DFT results

* kagome FeGe: DFT-PBE average volume per atom 14.4 Å^3/atom [expt.: FeGe (P213): volume 12.89 Å³/atom (diffraction)]
* tetragonal FeGa3 [P4_2/mnm]: MS2 average volume per atom 15.4 Å^3/atom [expt.: volume 16.07 Å³/atom (diffraction)]
* cubic Ni2TiAl [Fm-3m]: PBE0 average volume per atom 12.5 Å^3/atom
* monoclinic K2WO4 [C2/m]: r2SCAN+rVV10 average volume per atom 17.8 Å^3/atom [expt.: volume 18.36 Å³/atom (diffraction)]
* rock-salt HoN: r2SCAN+D4 average volume per atom 14.2 Å^3/atom [expt.: volume 14.47 Å³/atom (diffraction)]
* pyrite-type MnSe2 [Pa-3]: HSEsol average volume per atom 21.5 Å^3/atom [expt.: volume 22.02 Å³/atom (diffraction)]
* rhombohedral Tl2S [R3]: DFT-PBE average volume per atom 33.0 Å^3/atom [expt.: volume 28.91 Å³/atom (diffraction)]
* tetragonal WOCl4 [I4]: DFT-PBEsol average volume per atom 25.2 Å^3/atom [expt.: volume 23.94 Å³/atom (diffraction)]
* orthorhombic LaTe3 [Cmcm]: optB88-vdW average volume per atom 32.9 Å^3/atom
* beta-GeS2 [P21/c]: DFT (r2SCAN) average volume per atom 27.9 Å^3/atom [expt.: volume 25.78 Å³/atom (diffraction)]
* A15 Nb3Ir: hybrid DFT (HSE06) average volume per atom 16.9 Å^3/atom [expt.: volume 16.89 Å³/atom (diffraction)]
* cubic Laves phase HoPt2: r2SCAN+D4 average volume per atom 18.2 Å^3/atom [expt.: volume 18.19 Å³/atom (diffraction)]